First-principles data

Pr2IBrCl4 [Pm] by Boltzmann equation in r2SCAN+rVV10 → coherence fraction κ_C/(κ_P + κ_C) at 300 K from r2SCAN BTE calculations 8.78 %, κ_L,max/κ_L,min (r2SCAN+vdW, 300 K) 1.9, smallest principal value of the lattice thermal conductivity tensor at 300 K from r²SCAN with van der Waals interactions 1.06 W/m·K, mean fractional phonon linewidth ⟨Γ/ω⟩ at T = 300 K from vdW-corrected r²SCAN 2.7 %, r2SCAN BTE lattice thermal conductivity at 300 K, averaged over x, y and z 1.47 W/m·K
Cu1 S3 Tm1 Zn1 [R3m, rhombohedral] by Boltzmann equation in r2SCAN+rVV10 → coherence fraction κ_C/(κ_P + κ_C) at 300 K from r2SCAN BTE calculations 2.61 %, ratio of largest to smallest principal lattice thermal conductivity at 300 K from the phonon Boltzmann equation at the r²SCAN level 1.72, κ_lat along the lowest-conductivity axis (T = 300 K, BTE, r²SCAN) 4.12 W/m·K, average frequency-normalised phonon linewidth at 300 K (Boltzmann transport, r2SCAN) 2.31 %, direction-averaged lattice thermal conductivity κ_L at 300 K from dispersion-corrected r2SCAN 6.1 W/m·K
Bi1 Cs3 Sb1 Y1 [Pccm, orthorhombic] by Boltzmann equation in r2SCAN → coherence fraction κ_C/(κ_P + κ_C) at 300 K from r2SCAN BTE calculations 21.43 %, ratio of largest to smallest principal lattice thermal conductivity at 300 K from the phonon Boltzmann equation at the r²SCAN level 2.27, κ_lat along the lowest-conductivity axis (T = 300 K, BTE, r²SCAN) 0.27 W/m·K, average frequency-normalised phonon linewidth at 300 K (Boltzmann transport, r2SCAN) 4.04 %, r²SCAN-calculated mean κ_ph at 300 K 0.40 W/m·K
Gd5 O12 Y3 [I212121, orthorhombic] by Boltzmann equation in r2SCAN → coherence fraction κ_C/(κ_P + κ_C) at 300 K from r2SCAN BTE calculations 5.79 %, average frequency-normalised phonon linewidth at 300 K (Boltzmann transport, r2SCAN) 1.47 %
GaSi2Se [P-3m1] by Boltzmann equation in r2SCAN+rVV10 → coherence fraction κ_C/(κ_P + κ_C) at 300 K from r2SCAN BTE calculations 0.34 %, κ_L,max/κ_L,min (r2SCAN+vdW, 300 K) 20.1, κ_lat along the lowest-conductivity axis (T = 300 K, BTE, r²SCAN) 1.85 W/m·K, mean fractional phonon linewidth ⟨Γ/ω⟩ at T = 300 K from vdW-corrected r²SCAN 0.6 %, r2SCAN BTE lattice thermal conductivity at 300 K, averaged over x, y and z 25.44 W/m·K
half-Heusler titanium nickel tin by Boltzmann equation in r2SCAN → coherence fraction κ_C/(κ_P + κ_C) at 300 K from r2SCAN BTE calculations 0.48 %, ratio of largest to smallest principal lattice thermal conductivity at 300 K from the phonon Boltzmann equation at the r²SCAN level 1.00, κ_lat along the lowest-conductivity axis (T = 300 K, BTE, r²SCAN) 17.69 W/m·K, average frequency-normalised phonon linewidth at 300 K (Boltzmann transport, r2SCAN) 0.57 %, r²SCAN-calculated mean κ_ph at 300 K 17.69 W/m·K [expt.: thermal conductivity = 7 W/(m K) (half-Heusler, 298 K, as cast, total)]
InGeTe3 [P-31m] by Boltzmann equation in r2SCAN+rVV10 → coherence fraction κ_C/(κ_P + κ_C) at 300 K from r2SCAN BTE calculations 6.00 %, ratio of largest to smallest principal lattice thermal conductivity at 300 K from the phonon Boltzmann equation at the r²SCAN level 2.98, κ_lat along the lowest-conductivity axis (T = 300 K, BTE, r²SCAN) 0.76 W/m·K, average frequency-normalised phonon linewidth at 300 K (Boltzmann transport, r2SCAN) 2.70 %, r2SCAN BTE lattice thermal conductivity at 300 K, averaged over x, y and z 1.75 W/m·K [expt.: InGeTe3 (R-3): thermal conductivity = 0.78 W/(m K) (polycrystal, 295 K, laser flash with Dulong-Petit heat capacity)]
Ga1 Ge2 Li1 N4 [Pc, monoclinic] by Boltzmann equation in r2SCAN → coherence fraction κ_C/(κ_P + κ_C) at 300 K from r2SCAN BTE calculations 0.21 %, ratio of largest to smallest principal lattice thermal conductivity at 300 K from the phonon Boltzmann equation at the r²SCAN level 1.12, κ_lat along the lowest-conductivity axis (T = 300 K, BTE, r²SCAN) 61.65 W/m·K, average frequency-normalised phonon linewidth at 300 K (Boltzmann transport, r2SCAN) 0.34 %, r²SCAN-calculated mean κ_ph at 300 K 64.5 W/m·K